IrCu2Al6 (P2/m, #10), at 8 GPa | r2SCAN | cell parameter a 4.970 angstrom | lattice constant b 4.124 angstrom | unit-cell edge length c 6.776 angstrom | theoretical density 5.771 g/cm^3 | average nearest-neighbor distance ⟨dNN⟩ 2.450 angstrom | smallest first-neighbour distance of aluminum 2.418 angstrom
InAuSb2 (P3m1, #156), on the lattice of InGaSb2 | HSEsol | theoretical bandgap 0.00 eV
zinc-blende BeSe, -1.2% uniaxial strain along [111] | PBE+D3(BJ) | cell volume per atom 16.6 Å^3/atom
InAgO (P4/mmm) | PBEsol | ΔEf -0.26 eV/atom
MoVTe4, two-dimensional (2D) nanosheet | WC | density of electronic states g(E) within roughly 0.2 eV on either side of the Fermi level 0.735 states/eV per atom
Mg2CdZnO4 (P4/mmm, #123) | r2SCAN | theoretical lowest direct band-gap energy E_dir 3.025 eV
Pt2Ni2SiGe3 (Pm, #6), +2% biaxial strain in the (001) plane, other dimensions held | PBEsol | density of electronic states g(E) within roughly 0.2 eV on either side of the Fermi level 0.346 states/eV per atom | E_strained − E_unstrained 12.74 meV per atom | average of the two in-plane principal stresses (tension taken as positive) 6.888 GPa
Sr6CN2Te (P4/mmm) | PBEsol | cell volume per atom 25.3 Å^3/atom
ZnO (F-43m) | r2SCANh | theoretical bandgap 2.03 eV [experiment: band gap = 3.27 eV (zinc blende)]
K2NiZnF6 (P4/mmm) | PBE+U | cell parameter a 4.095 angstrom | unit-cell edge length c 8.207 angstrom
BaPbSn2O6 (Cm, #8) | PBEsol (remark: doubtful: it relaxed to a cell whose proportions differ from the given one's by over 8%; without LO-TO splitting) | highest phonon wavenumber at q = 0 (without LO–TO splitting) 690 cm⁻¹
double perovskite Ba2YNbO6 | SevenNet-l3i5 (machine-learned potential) | ΔEf -3.04 eV/atom
Au5Ag (P2/m, #10), +2.4% biaxial strain in the (001) plane | PBE | cell volume per atom 18.2 Å^3/atom
CoNi3Si4 (R3, #146), +2% biaxial strain in the (0001) plane | PBE | theoretical bandgap 0.00 eV
V4Si3Ge (Pmmm, #47) | PBE | cell volume per atom 13.4 Å^3/atom
GaAl2PAs2 (P3m1, #156), -3.6% biaxial strain in the (0001) plane | GFN1-xTB (tight binding) | cell volume per atom 21.0 Å^3/atom
Fe2Co3Au3 (P-4m2, #115) | PBEsol | net magnetization 1.37 μB per atom
ZrTi3O8 (P2/m, #10), -2% biaxial strain in the (010) plane | r2SCAN | lowest optical-branch frequency at the BZ center (negative for an imaginary mode) -107.9 cm⁻¹ | mean high-frequency relative permittivity 6.425 | n_avg (long-wavelength limit, mean over directions) 2.535
InGaSb2 (P3m1, #156) | PBE | cell parameter a 4.530 angstrom | unit-cell edge length c 7.481 angstrom | theoretical density 5.346 g/cm^3 | average nearest-neighbor distance ⟨dNN⟩ 2.745 angstrom
MgZnGe2O6 (C2/c, #15) | HSE06 | theoretical lowest direct band-gap energy E_dir 4.498 eV
TaNbN2 (Imm2, #44), -3% biaxial strain in the (001) plane | PBEsol | longest Nb–X distance (X = first-shell neighbor) 2.239 angstrom | (001) out-of-plane strain 1.496 %
ZrMoSe8 (P422, #89) | LDA (remark: doubtful: it includes the strain energy of another functional's geometry) | ΔEf -0.57 eV/atom
CoMo2 (Fmmm) | PBEsol | K0 278 GPa
Co4NiRuCu2 (P2/m) | PBEsol | ΔEf 0.19 eV/atom
CdSb2TiS6 (R3, #146) | PBE | hole effective mass (harmonic mean over directions) 0.625 m_0
LaScSi2O7 (C2, #5), -2% biaxial strain in the (001) plane | PET-MAD-S 1.6 (machine-learned potential) | E_strained − E_unstrained 5.969 meV per atom | average of the two in-plane principal stresses (tension taken as positive) -3.772 GPa
SnBrI (P3m1, #156), on the lattice of PbBrI | LDA | shear modulus (VRH average) 8.25 GPa | Young's modulus (Voigt–Reuss–Hill average) 21.04 GPa | elastic constant C11 32.57 GPa | elastic constant C12 9.81 GPa | elastic constant C13 10.24 GPa
TiMo7 (C2/m, #12), -3% uniaxial strain along [001], other dimensions held | r2SCAN | density of electronic states g(E) within roughly 0.2 eV on either side of the Fermi level 0.471 states/eV per atom | uniaxial stress σ (positive in tension) -12.61 GPa
α-quartz SiO2 (P3221, #154), +2.4% biaxial strain in the (10-10) plane, other dimensions held | HSE06@PBE | theoretical lowest direct band-gap energy E_dir 7.592 eV [experiment: unstrained SiO2 (P42/mnm): optical gap = 8.75 eV (single crystal, 290 K, optical absorption threshold)]
Cs2SnAs2 (Ibam) | r2SCAN | average electron effective mass 0.22 m_0
Sr3Hf2SnO9 (P-3m1), +0.8% biaxial strain in the (0001) plane | WC | hole effective mass (harmonic mean over directions) 1.179 m_0
HfTa2NbC4 (I4/mmm, #139) | PET-MAD-S 1.6 (machine-learned potential) | K0 257 GPa